Calculated properties

Compound & Space group & System & Functional & Remark & Result & expt. \\
\hline
Hf3SnO8 & P2 & - & at 1064 nm, r2SCAN carried to HSE06's gap by Miller's rule & - & largest d for like polarisations at 1064 nm 0.36 pm/V; powder's d at 1064 nm 0.26 pm/V; phase-matched d²/n³ at 1064 nm 0.01 pm²/V² & - \\
Y4ZnS3 & R-3m & spin-orbit: if heavy & linear response in r2SCAN & - & electron-phonon coupling λ 0.55 & - \\
Mg3WN4 & Pmn2_1 & - & DFT (r2SCAN) & without LO-TO splitting & highest zone-center phonon frequency 917 cm-1 & - \\
Cs2Mg3SnP4(0 0 1) surface & Ibam & - & DFT (r2SCAN) & - & surface energy 0.26 J/m2 & - \\
GaAl3N4 & Pm & - & DFT (r2SCAN) & without LO-TO splitting & highest zone-center phonon frequency 748 cm-1 & - \\
Zr3ZnO & Cmcm & - & r2SCAN+rVV10, with independent particles & - & film's extinction coefficient k at 193 nm 1.75; film's refractive index n at 193 nm 1.44 & - \\
Sc4InN3 & P63/mmc & - & DFT (r2SCAN) & - & redness a* less yellowness b* -11.3 & - \\
Heusler ErCu2In & - & - & DFT (r2SCAN) & - & volume 17.4 Å³/atom & volume 17.58 Å³/atom (diffraction) \\
RbCO2N5 & Cc & - & DD-r2SCANH with spin-orbit coupling & - & excess of the least direct gap over the band gap by DD-r2SCANH 0.00 eV & - \\
Y6CN2(2 0 -1) surface & C2/m & - & DFT (r2SCAN) & - & work function 3.67 eV & - \\
NaNi2IO6(10-14) surface & R3 & - & r2SCAN+U & may be polar & surface energy 1.04 J/m2 & - \\
Na2Mg5In3 & I4/mmm & - & r2SCAN+rVV10 & - & net magnetic moment 0.00 μB/atom & - \\
Sr2NdMn2O7 & I4/mmm & - & DFT (r2SCAN) & - & shear modulus 90 GPa; Young's modulus 228 GPa & - \\
TiNiSb(1 1 0) surface & F-43m & - & r2SCAN+rVV10 & - & surface energy 1.35 J/m2 & - \\
Na3NbO4 & Pmn21 & - & r2SCAN+U & - & formation energy -2.47 eV/atom & - \\
Mg2CdZn2S5(5 3 0) surface & Cmc2_1 & - & DFT (r2SCAN) & - & surface energy 0.54 J/m2 & - \\
HfTcB2 & Pnma & (101) surface & DFT (r2SCAN) & - & surface energy 2.88 J/m2 & - \\
NbI2Cl2(1 2 1) surface & Immm & - & r2SCAN+rVV10 & - & surface energy 0.26 J/m2 & - \\
ordered HgTe0.25S0.75 & Pmn2_1 & - & r2SCANh & - & formation energy -0.22 eV/atom & - \\
Sc5Ru3 & P63/mcm & - & DFT (PBEsol) & - & formation energy -0.41 eV/atom & - \\
Sc2ZrN3 & Immm & - & DFT (r2SCAN) & - & volume 11.6 Å³/atom & - \\
RuAs4 & C222_1 & - & DFT (r2SCAN) & - & formation energy -0.24 eV/atom & - \\
Ba3Fe2WO9 & P6_3mc & - & derived from displacements and Berry phases for the dielectric response (r2SCAN+U) & - & mean frequency of the polar vibrations 149 cm⁻¹ & - \\
antiperovskite Er3TlC & - & gap: HSE06, wavelength: 365, period: 100, width: 30, height: 150 & PBEsol, with independent particles & - & film's refractive index n at 365 nm 2.52; film's extinction coefficient k at 365 nm 2.68 & - \\